DFT results

[PET-OMat-S (machine-learned potential)] Ni5Sn (space group Cmmm, no. 65): volume = 12.2 Å³/atom
[r²SCAN] BaZn2AgSi (space group I4mm, no. 107): volume = 21.7 Å³/atom
[HSE] Ti4Cr (space group I4/m, no. 87), ε_biax = +1.5% in the (001) plane: volume = 16.4 Å³/atom
[HSE] CaNiGe (space group P4/nmm, no. 129): volume = 19.5 Å³/atom
[MACE-MPA-0 (machine-learned potential)] LaCu2Si3 (space group P6/mmm, no. 191): volume = 16.8 Å³/atom
[LAK] Rh3CuAl4 (space group P4/mmm, no. 123): volume = 13.5 Å³/atom
[vdW-DF-C09] trinickel silicide (space group Pm-3m, no. 221): volume = 10.4 Å³/atom
[DFT-LDA] TaTiC2 (space group P4/mmm, no. 123): volume = 10.3 Å³/atom
[GGA-PBEsol] ScRhGa5 (space group P4/mmm, no. 123): volume = 16.5 Å³/atom
[PET-OMat-S+D3(BJ) (machine-learned potential)] Ga2SSeTe (space group Cm): volume = 25.7 Å³/atom
[GGA-PBEsol] TiMo2CN2 (space group P3m1): volume = 9.9 Å³/atom
[MS1] Ga2Al2PAs3 (space group Fmm2): volume = 22.5 Å³/atom
[PET-MAD-S 1.6 (machine-learned potential)] cubic Pt3Al: volume = 14.8 Å³/atom
[DFT-LDA] PtTe2 (space group P-3m1): volume = 23.8 Å³/atom; vs experiment: volume = 24.43 Å³/atom (diffraction)
[GGA-PBEsol] RbKAuAs (space group Amm2, no. 38): volume = 30.4 Å³/atom
[HSE] Mg2Y6Ga3Si (space group I4mm): volume = 23.9 Å³/atom
[GGA-PBEsol] FeGaPb (space group F-43m, no. 216) (remark: not the ground state): volume = 19.0 Å³/atom
[r²SCAN] CaNbVO6 (space group Cm, no. 8): volume = 13.0 Å³/atom
[r²SCAN+D3(BJ)] Ba2H3Br (space group P-3m1): volume = 21.4 Å³/atom; vs experiment: volume = 21.56 Å³/atom (diffraction)
[Stillinger-Weber (force field)] ordered Cd0.25Zn0.75S0.75Se0.25 (space group P3m1, no. 156): volume = 21.8 Å³/atom
[r²SCAN] K2AgNbO4 (space group I-4, no. 82): volume = 19.2 Å³/atom
[GGA-PBEsol] Zr4Si7Ge (space group Cm): volume = 16.5 Å³/atom
[r²SCAN+D3(BJ)] ordered In0.5Ga0.5AlO3 (space group R-3, no. 148): volume = 10.4 Å³/atom
[r²SCAN] Co3PtN (space group Pm-3m, no. 221): volume = 10.9 Å³/atom